crystal	space group	system	observed	method	remark	electron affinity [eV]
CdI2-type hafnium disulfide	-	two-dimensional (2D) nanosheet, 2 layers	-	optB88-vdW	-	5.4
InGaSe2	-	two-dimensional (2D) nanosheet	-	PBE	doubtful	3.8
MgSiO3	C2/m	(100) surface, 10.3 Å film	-	WC	-	3.4
HfTiS2Se2	#6	two-dimensional (2D) nanosheet, 1 layer	-	rev-vdW-DF2	-	5.7
(11-20) Al2PAs surface	#156	7.9 Å film	-	r2SCAN+D3(BJ)	-	3.8
HfO2	Pca21	(100) surface, 7.8 Å film	HfO2 (phase not stated): electron affinity 2.5 eV	vdW-DF-cx	-	3.0
(100) TiSnO4 surface	#31	4.6 Å film	-	PBEsol	-	4.7
bulk Janus 3R-MoSSe	-	two-dimensional (2D) nanosheet, 1 layer	-	PBE+D3(BJ)	doubtful	3.6
(11-20) Zn3S2Se surface	#160	5.8 Å film	-	PBEsol	-	3.5
tetragonal YOF	P4/nmm	(100) surface, 9.5 Å film	-	r2SCAN	-	0.9
(110) rock-salt lead telluride surface	-	4.6 Å film	PbTe (cubic, Fm-3m): electron affinity 4.6 eV (298 K)	PBEsol	-	3.7
SnPtS4	P2/m	sheet, 3 layers	-	HSE06@PBE	-	4.7
HgSnCO	R3m	(11-20) surface, 14.5 Å film	-	r2SCANh	-	4.9
(10-10) magnesium telluride surface	#181	6.5 Å film	-	r2SCAN	-	3.2
β-Si3N4	P63/m	(0001) surface, 4.4 Å film	Si3N4 (amorphous): electron affinity 2.1 eV	PBE+D3(BJ)	-	4.6
chromium sulfide bromide	-	two-dimensional (2D) nanosheet	-	r2SCAN	-	5.6
(110) zinc-blende SiGe surface	#216	4.0 Å film, hydrogen-capped	-	PBE	-	2.9
(010) AgTlSe surface	#62	7.0 Å film	-	HSE06@PBE	-	3.6
boron arsenide	#194	two-dimensional (2D) nanosheet, 2 layers	-	LDA	-	5.0
zinc-blende GaP	F-43m	(110) surface, 11.7 Å film	electron affinity 3.74 eV ((110) face, photoemission ionisation energy less the band gap)	PBE	-	4.1
InGaN2	-	(010) slab, about 12 Å thick (on the ordered crystal's own axes)	-	WC	-	4.6
GaAlNP	P3m1	(11-20) surface, 7.0 Å film	-	PBEsol	-	4.3
Ge	Ia-3	(110) surface, 9.8 Å film, hydrogen-capped	-	optB86b-vdW	-	4.4
Te	-	(0001) film, about 12 Å thick	-	r2SCAN+D3(BJ)	-	5.0
(11-20) CdZnSSe surface	#156	6.2 Å film	-	PBEsol+D3(BJ)	-	4.0
InNbP2Br2	#6	two-dimensional (2D) nanosheet, 2 layers	-	PBE+D3(BJ)	doubtful	5.5
bismuth telluride	#166	two-dimensional (2D) nanosheet, 1 layer	Bi2Te3 (R-3m): electron affinity 5.2 eV	LDA	-	4.6
(110) Pb2SSe surface	#123	6.0 Å film	-	HSE06@PBE	-	2.8
alpha-SnO	P4/nmm	sheet, 4 layers	SnO (P4/nmm): electron affinity 3.8 eV (printed film about 4 nm thick, UPS)	PBE+rVV10L	-	4.0
TiSnS4	Cm	sheet, 1 layer	-	r2SCAN+rVV10	-	6.4
AgP2VSe6	#5	two-dimensional (2D) nanosheet, 1 layer	-	PBE+D3(BJ)	-	5.0
(001) KSbO2 surface	#15	4.6 Å film	-	PBE+D3(BJ)	-	2.2